First-principles data

With DFT-PBEsol, we obtain for HfZn (space group No. 221) a longitudinal wave speed c_L in a polycrystal of 4.104 km s⁻¹, an aggregate shear-wave velocity V_S of 2.106 km s⁻¹ and an elastic-constant Debye temperature T_D of 271.9 K.
Calculations on LuNbMo4 (space group No. 216) with PET-OMat-S (machine-learned potential) yield a volume of 18.2 Å³ per atom.
With DFT-PBEsol, we obtain for TaNbO5 (space group No. 11) (at 8 GPa) a longest Nb bond length in the first coordination shell of 2.168 Å and a volume change of -3.708 %.
With DFT-PBEsol, we obtain for Heusler TiFe2Sn (-0.8% biaxial strain in the (001) plane) a frequency of the lowest Γ-point optical mode (negative values denote imaginary frequencies) of 232.4 cm⁻¹.
Calculations on Mg5Zn3O8 (space group No. 160) with PBE+D3 yield a calculated minimum direct energy gap of 2.589 eV.
Calculations on BaSc2ZrO6 (space group No. 123) with DFT-PBEsol yield a ΔE_f of -2.98 eV atom⁻¹.
With PET-MAD-S 1.6 (machine-learned potential), we obtain for B1 cadmium selenide a volume of 22.9 Å³ per atom. Experiment gives CdSe (P63mc) a volume of 28.05 Å³/atom (diffraction).
Calculations on CsMgF3 (space group Pm-3m) (on the lattice of RbMgF3) with DFT-PBE yield a mean nearest-neighbor separation of 2.232 Å and an average Cs-site bond length (12 nearest neighbors) of 2.915 Å.
Calculations on Ta6AlSb (space group No. 200) with PET-OMAD-S (machine-learned potential) (remark: without LO-TO splitting) yield an ω_max(Γ) of 274 cm⁻¹.
Calculations on Ge2SnSe2Te (space group No. 44) with HSE03 (remark: doubtful: the step to a band edge, which was taken from another method's bands, may not hold here) yield a calculated energy band gap of 0.00 eV.
Calculations on Hf3PtS8 (space group P2/m) with PBE+D3(BJ) yield an incompressibility of 38 GPa.
With DFT (LDA), we obtain for Fe5Co2Ni3 (space group P4/mmm) a magnetic moment of 1.78 μB per atom.
With DFT-PBE, we obtain for KY2CuS4 (space group No. 63) (-1% biaxial strain in the (001) plane) (remark: doubtful: the differences between the cells may be largely numerical noise or rounding) an average electron effective mass of 0.68 m_e.
With PET-OMat-S (machine-learned potential), we obtain for CdZn3Se4 (space group No. 156) a frequency of the lowest Γ-point optical mode (negative values denote imaginary frequencies) of 35.38 cm⁻¹.
With PET-OMat-S (machine-learned potential), we obtain for a two-dimensional crystal of MoSSe a frequency of the lowest Γ-point optical mode (negative values denote imaginary frequencies) of 200.6 cm⁻¹.
Calculations on Be4TeS7 (space group F-43m) with DFT-PBE (remark: doubtful) yield a mean density of states in a window of roughly ±0.4 eV centred on E_F of 0.528 states/eV per atom.